Simulation summary

LiZrPdGa [F-43m]; DFT (PBEsol); single-crystal elastic constant C44 97.00 GPa; ν (Hill average) 0.282; polycrystalline longitudinal elastic wave velocity v$_l$ 5.349 km/s; isotropic aggregate V$_S$ 2.948 km/s; Debye temperature derived from elastic moduli 394.0 K
chalcopyrite ZnGeSb$_2$ [I$\bar{4}$2d]; DFT-LDA; single-crystal elastic constant C44 39.29 GPa; ν (Hill average) 0.264; polycrystalline longitudinal elastic wave velocity v$_l$ 4.085 km/s; isotropic aggregate V$_S$ 2.312 km/s; Debye temperature derived from elastic moduli 254.1 K
La2LiZnSi2 [P-6m2]; PET-OMAD-S (machine-learned potential); single-crystal elastic constant C44 41.71 GPa; ν (Hill average) 0.260; polycrystalline longitudinal elastic wave velocity v$_l$ 4.676 km/s; isotropic aggregate V$_S$ 2.664 km/s; Debye temperature derived from elastic moduli 317.1 K
CaMoSe4 [I41/a]; DFT (PBEsol) (remark: doubtful: differences from other cells or methods may come from unequal k-meshes, smearings or other settings); single-crystal elastic constant C44 5.29 GPa
TiNbCu$_3$Al$_3$ [P4mm]; PET-OMAD-S (machine-learned potential); single-crystal elastic constant C44 59.04 GPa; ν (Hill average) 0.301; polycrystalline longitudinal elastic wave velocity v$_l$ 5.724 km/s; isotropic aggregate V$_S$ 3.053 km/s; Debye temperature derived from elastic moduli 417.9 K
Al$_6$P$_2$AsSb$_3$ [P3m1]; PET-OMat-S (machine-learned potential); single-crystal elastic constant C44 29.19 GPa; ν (Hill average) 0.269; calculated Vickers hardness (empirical relation) 4.889 GPa; polycrystalline longitudinal elastic wave velocity v$_l$ 5.357 km/s; isotropic aggregate V$_S$ 3.014 km/s; Debye temperature derived from elastic moduli 337.9 K
Cd2Mg2S3Se [R3m]; PET-OMat-S+D3(BJ) (machine-learned potential); single-crystal elastic constant C44 14.04 GPa; ν (Hill average) 0.366; polycrystalline longitudinal elastic wave velocity v$_l$ 4.525 km/s; isotropic aggregate V$_S$ 2.078 km/s; Debye temperature derived from elastic moduli 239.7 K
LaNiGa$_5$ [P4/mmm]; MACE-MPA-0 (machine-learned potential); single-crystal elastic constant C44 41.85 GPa; ν (Hill average) 0.230; polycrystalline longitudinal elastic wave velocity v$_l$ 4.457 km/s; isotropic aggregate V$_S$ 2.638 km/s; Debye temperature derived from elastic moduli 325.0 K
chalcopyrite cadmium germanium phosphide [I$\bar{4}$2d]; PET-OMAD-S (machine-learned potential); single-crystal elastic constant C44 42.91 GPa; max. Γ phonon freq. (computed cell) 372.8 cm^-1; ν (Hill average) 0.299; polycrystalline longitudinal elastic wave velocity v$_l$ 5.005 km/s; isotropic aggregate V$_S$ 2.679 km/s; Debye temperature derived from elastic moduli 317.4 K; vs experiment: Debye temperature = 340 K
BaPtZn [P6$_3$/mmc]; SevenNet-l3i5 (machine-learned potential); single-crystal elastic constant C44 19.04 GPa; ν (Hill average) 0.389; polycrystalline longitudinal elastic wave velocity v$_l$ 2.942 km/s; isotropic aggregate V$_S$ 1.254 km/s; Debye temperature derived from elastic moduli 141.3 K
Cs$_2$AgAuTe$_2$ [P$\bar{6}$m2]; PET-OMat-S+D3(BJ) (machine-learned potential); single-crystal elastic constant C44 11.91 GPa; ν (Hill average) 0.268; polycrystalline longitudinal elastic wave velocity v$_l$ 2.775 km/s; isotropic aggregate V$_S$ 1.563 km/s; Debye temperature derived from elastic moduli 156.2 K
CrFeIr$_2$ [I$\bar{4}$m2]; PET-OMat-S (machine-learned potential); single-crystal elastic constant C44 223.3 GPa; ν (Hill average) 0.212; polycrystalline longitudinal elastic wave velocity v$_l$ 5.461 km/s; isotropic aggregate V$_S$ 3.303 km/s; Debye temperature derived from elastic moduli 464.4 K
Ag2CdI4 [P-42m]; PET-MAD-S 1.6 (machine-learned potential); single-crystal elastic constant C44 8.39 GPa; ν (Hill average) 0.360; polycrystalline longitudinal elastic wave velocity v$_l$ 2.067 km/s; isotropic aggregate V$_S$ 0.967 km/s; Debye temperature derived from elastic moduli 96.29 K
Hf2GeN [P63/mmc]; PET-OMat-S (machine-learned potential); single-crystal elastic constant C44 113.7 GPa; ν (Hill average) 0.287; polycrystalline longitudinal elastic wave velocity v$_l$ 4.769 km/s; isotropic aggregate V$_S$ 2.607 km/s; Debye temperature derived from elastic moduli 347.9 K
MgCd7S8 [P3m1]; PET-OMat-S (machine-learned potential); single-crystal elastic constant C44 15.75 GPa; ν (Hill average) 0.351; polycrystalline longitudinal elastic wave velocity v$_l$ 4.225 km/s; isotropic aggregate V$_S$ 2.025 km/s; Debye temperature derived from elastic moduli 229.5 K
ZnTa$_2$O$_6$ (zinc tantalate) [P4$_2$/mnm]; SevenNet-0 (machine-learned potential); single-crystal elastic constant C44 69.85 GPa; ν (Hill average) 0.320; polycrystalline longitudinal elastic wave velocity v$_l$ 5.871 km/s; isotropic aggregate V$_S$ 3.023 km/s; Debye temperature derived from elastic moduli 442.0 K
Cu$_2$InGaO$_4$ [P$\bar{6}$m2]; PET-MAD-S 1.6 (machine-learned potential); single-crystal elastic constant C44 26.24 GPa; ν (Hill average) 0.357; polycrystalline longitudinal elastic wave velocity v$_l$ 5.789 km/s; isotropic aggregate V$_S$ 2.727 km/s; Debye temperature derived from elastic moduli 396.3 K
Hf$_3$VC$_2$N$_2$ [P4mm]; MACE-MPA-0 (machine-learned potential); single-crystal elastic constant C44 126.3 GPa; ν (Hill average) 0.258; polycrystalline longitudinal elastic wave velocity v$_l$ 6.286 km/s; isotropic aggregate V$_S$ 3.591 km/s; Debye temperature derived from elastic moduli 526.4 K
ScGa$_4$AlN$_6$ [P3m1]; PET-OMAD-S (machine-learned potential); single-crystal elastic constant C44 54.40 GPa; ν (Hill average) 0.301; polycrystalline longitudinal elastic wave velocity v$_l$ 7.359 km/s; isotropic aggregate V$_S$ 3.925 km/s; Debye temperature derived from elastic moduli 575.3 K
SrLuZn$_2$Ga$_2$ [P$\bar{3}$m1]; SevenNet-l3i5 (machine-learned potential); single-crystal elastic constant C44 20.71 GPa; ν (Hill average) 0.311; polycrystalline longitudinal elastic wave velocity v$_l$ 3.590 km/s; isotropic aggregate V$_S$ 1.879 km/s; Debye temperature derived from elastic moduli 222.7 K
LiFeZrSnO$_6$ [R3]; MACE-MPA-0 (machine-learned potential) (remark: not the ground state); single-crystal elastic constant C44 54.37 GPa; max. Γ phonon freq. (computed cell) 615.0 cm^-1; energy of mixing ΔE$_{mix}$ (reference states: LiFeSn$_2$O$_6$ and LiFeZr$_2$O$_6$, both in space group R3) 27.98 meV atom⁻¹; ν (Hill average) 0.299; polycrystalline longitudinal elastic wave velocity v$_l$ 6.305 km/s; isotropic aggregate V$_S$ 3.374 km/s
In$_2$Al$_3$As$_4$Sb [R3m]; SevenNet-l3i5 (machine-learned potential); single-crystal elastic constant C44 20.46 GPa; ν (Hill average) 0.314; calculated Vickers hardness (empirical relation) 3.531 GPa; polycrystalline longitudinal elastic wave velocity v$_l$ 4.408 km/s; isotropic aggregate V$_S$ 2.297 km/s; Debye temperature derived from elastic moduli 253.7 K
LiYPdSi [F$\bar{4}$3m]; DFT (PBEsol); single-crystal elastic constant C44 52.49 GPa; ν (Hill average) 0.314; polycrystalline longitudinal elastic wave velocity v$_l$ 5.255 km/s; isotropic aggregate V$_S$ 2.736 km/s; Debye temperature derived from elastic moduli 360.1 K
ZrPd2Ga [P63/mmc]; MACE-MPA-0 (machine-learned potential); single-crystal elastic constant C44 44.97 GPa; ν (Hill average) 0.335; polycrystalline longitudinal elastic wave velocity v$_l$ 4.900 km/s; isotropic aggregate V$_S$ 2.438 km/s; Debye temperature derived from elastic moduli 313.9 K
Ti$_3$Ir$_2$Ga$_3$ [P$\bar{6}$2m]; MACE-MPA-0 (machine-learned potential); single-crystal elastic constant C44 64.88 GPa; ν (Hill average) 0.320; polycrystalline longitudinal elastic wave velocity v$_l$ 4.608 km/s; isotropic aggregate V$_S$ 2.373 km/s; Debye temperature derived from elastic moduli 315.9 K
Ba$_2$TaO$_4$ [I4/mmm]; SevenNet-0 (machine-learned potential); single-crystal elastic constant C44 31.34 GPa; ν (Hill average) 0.293; polycrystalline longitudinal elastic wave velocity v$_l$ 4.219 km/s; isotropic aggregate V$_S$ 2.282 km/s; Debye temperature derived from elastic moduli 296.5 K
ScYN$_2$ [P4/nmm]; PET-OMAD-S (machine-learned potential); single-crystal elastic constant C44 133.2 GPa; ν (Hill average) 0.194; polycrystalline longitudinal elastic wave velocity v$_l$ 8.273 km/s; isotropic aggregate V$_S$ 5.100 km/s; Debye temperature derived from elastic moduli 715.8 K
HgSnSe [P3m1]; DFT (PBEsol); single-crystal elastic constant C44 18.28 GPa; ν (Hill average) 0.309; polycrystalline longitudinal elastic wave velocity v$_l$ 2.328 km/s; isotropic aggregate V$_S$ 1.224 km/s; Debye temperature derived from elastic moduli 137.1 K
FrNa$_2$AsS$_4$ [I$\bar{4}$2m]; PET-MAD-S 1.6 (machine-learned potential); single-crystal elastic constant C44 1.79 GPa; ν (Hill average) 0.397; polycrystalline longitudinal elastic wave velocity v$_l$ 3.049 km/s; isotropic aggregate V$_S$ 1.260 km/s; Debye temperature derived from elastic moduli 137.4 K
CdIn4P4Se [R3m]; PET-OMAD-S (machine-learned potential); single-crystal elastic constant C44 23.61 GPa; ν (Hill average) 0.304; polycrystalline longitudinal elastic wave velocity v$_l$ 4.446 km/s; isotropic aggregate V$_S$ 2.358 km/s; Debye temperature derived from elastic moduli 265.2 K
BeZnSi$_2$As$_4$ [I$\bar{4}$]; PET-MAD-S 1.6 (machine-learned potential); single-crystal elastic constant C44 66.38 GPa; ν (Hill average) 0.216; polycrystalline longitudinal elastic wave velocity v$_l$ 5.678 km/s; isotropic aggregate V$_S$ 3.417 km/s; Debye temperature derived from elastic moduli 412.9 K
Co$_3$Ag$_2$Ru$_3$ [P3m1]; PET-OMat-S (machine-learned potential) (remark: not the ground state); single-crystal elastic constant C44 43.70 GPa; ν (Hill average) 0.321; polycrystalline longitudinal elastic wave velocity v$_l$ 5.076 km/s; isotropic aggregate V$_S$ 2.606 km/s; Debye temperature derived from elastic moduli 363.0 K